First-principles data

SiP₂O₇ (silicon diphosphate) [Pa3̄] by vdW-DF3-opt2 → volume 11.3 Å³ per atom; vs expt.: SiP2O7 (P21/c): volume 10.88 Å³/atom (diffraction)
wurtzite gallium mononitride [P6₃mc] by r2SCAN+D4 → elastic constant C33 408 GPa, elastic constant C44 98.6 GPa, elastic constant C66 116 GPa; vs expt.: C33 398 GPa (wurtzite), C44 105 GPa (wurtzite, single crystal, bulk), C66 123 GPa
GdC₂ (gadolinium dicarbide) [I4/mmm] by BLYP → formation energy -0.30 eV per atom; vs expt.: formation enthalpy -101.2 kJ/mol (298 K, solid-state galvanic cell)
rhombohedral perovskite cesium trichlorogermanate by r2SCAN0 → formation energy -1.53 eV per atom
inverse spinel NiFe2O4 [Imma] by r2SCAN+U, harmonic (remark: without LO-TO splitting) → highest zone-center phonon 701 cm⁻¹; vs expt.: NiFe2O4 (inverse spinel, Fd-3m): highest zone-centre phonon 704 cm⁻¹ (single crystal, 300 K, polarized Raman spectroscopy)
Cs₂CuCl₄ (caesium tetrachlorocuprate) [Pnma] by r2SCAN+D3 → magnetic moment 0.14 μB per atom; vs expt.: Cs2CuCl4 (tetragonal layered, I4/mmm): saturation moment per atom 0.1557 μB (in the basal plane, 2 K, SQUID magnetization)
dicesium tin hexaiodide double perovskite by rVV10 → calculated band gap 0.00 eV
rhombohedral indium(II) selenide by LDA → volume 27.8 Å³ per atom